Calculated properties

formula & space group & system & functional & remark & result & measured \\
\hline
wurtzite GaN & P63mc & - & GFN1-xTB (tight binding) & - & compression modulus 98 GPa & bulk modulus = 204 GPa (300 K) \\
FMnO$_{3}$Te & P2$_{1}$/c & - & r2SCAN & - & maximum spin magnetic moment on a single atom 3.760 Bohr magnetons & - \\
AuGa$_{2}$ & Fm-3m & - & RPBE & - & lowest zone-center optical phonon frequency (negative if imaginary) 124.1 cm^-1 & - \\
O$_{3}$SiZn & R32 & - & PBEsol & - & compression modulus 231 GPa & O3SiZn (high-pressure P21/c clinopyroxene): bulk modulus = 68 GPa (K0 of high-pressure phase) \\
B$_{2}$TaTi & R-3m & - & PBE & - & density of states N(E) averaged over approximately E$_{F}$ ± 0.2 eV 0.365 states/eV per atom; mean magnitude of the group velocity on the Fermi surface 6.589 10⁵ m/s; Drude plasma energy ħω_p averaged over directions 6.176 eV; ab-plane unscreened plasma frequency 6.179 eV; Drude plasma energy ħω_p along the c axis 6.168 eV; product of resistivity and electron mean free path, averaged over directions 9.000 10⁻¹⁶ Ω m² & - \\
GeO$_{6}$SiSn & P2 & - & PBE & - & formation energy from the elements -1.87 eV/atom & - \\
W & - & - & SevenNet-l3i5 (machine-learned potential) & - & V/N 16.2 Å3/atom & volume = 15.85 Å³/atom (diffraction) \\
HfO$_{4}$W & C2/m & - & MACE-MPA-0 (machine-learned potential) & doubtful: it relaxed to a cell whose proportions differ from the given one's by over 8%; without LO-TO splitting & highest phonon wavenumber at q = 0 (without LO–TO splitting) 620 cm^-1 & - \\
Ba$_{3}$Hf$_{2}$O$_{9}$Zr & P4/mmm & ε$_{biax}$ = +1% in the (001) plane & rev-vdW-DF2 & - & theoretical electronic band gap 3.31 eV & - \\
V2S5 & I4/mmm & - & PBEsol & - & ρ 2.200 g/cm3; average nearest-neighbour interatomic distance 2.178 Å; unit-cell edge length a 6.051 Å; lattice constant c 10.81 Å; S-site bond length averaged over the 2 nearest neighbours 2.198 Å & V2S5 (phase not stated): density = 3 g/cm³ (288 to 298 K) \\
NiSi$_{8}$Ti$_{7}$ & Cm & at a pressure of 4 GPa & PBE & - & V/N 14.3 Å3/atom & - \\
AlGa$_{4}$In$_{3}$Te$_{8}$ & P3m1 & - & PET-OMat-S+D3(BJ) (machine-learned potential) & - & formation energy from the elements -0.29 eV/atom & - \\